Simulation summary

According to PBEsol, Ag3 Au3 In2 Sb2 (#25) (1 + 1 superlattice) has an average volume per atom of 20.4 Å³ per atom.
According to PBEsol, Sc3BiSeS (Pmmn) (2 + 2 superlattice) has an average volume per atom of 21.0 Å³ per atom.
According to MACE-MPA-0 (machine-learned potential), Ag2CuNiIn4 (P-6m2) (1 + 1 superlattice) has an average volume per atom of 19.5 Å³ per atom.
According to r2SCAN, Al1 Ga1 In2 Zr4 (#65) (2 + 2 superlattice) has an average volume per atom of 20.5 Å³ per atom.
According to PBEsol, Li4Ag (I4/m) has an average volume per atom of 16.7 Å³ per atom.
At the SevenNet-l3i5 (machine-learned potential) level, TaRh (P4/mmm) shows an average volume per atom of 16.1 Å³ per atom.
According to PET-OMat-S (machine-learned potential), Zr4SiGe (P4/mbm) (2 + 2 superlattice) has an average volume per atom of 19.8 Å³ per atom.
According to PBEsol, Ga1 Ni1 Sc1 (#74) has an average volume per atom of 14.8 Å³ per atom.
According to EAM (force field), Co2 Ni1 (#62) has an average volume per atom of 11.1 Å³ per atom.
According to GFN1-xTB (tight binding), Se4 W1 Zr1 (#160) (1 + 1 superlattice) (remark: doubtful: it relaxed to a cell whose proportions differ from the given one's by over 8%) has an average volume per atom of 21.1 Å³ per atom.
According to HSE12s, In1 S1 (#225) has an average volume per atom of 22.2 Å³ per atom. When In1 S1 (Pnnm) is measured, the volume is 23.29 Å³/atom (diffraction).
At the PBEsol level, LaCeCu2Si2 (P-3m1) (1 + 1 superlattice) shows an average volume per atom of 19.8 Å³ per atom.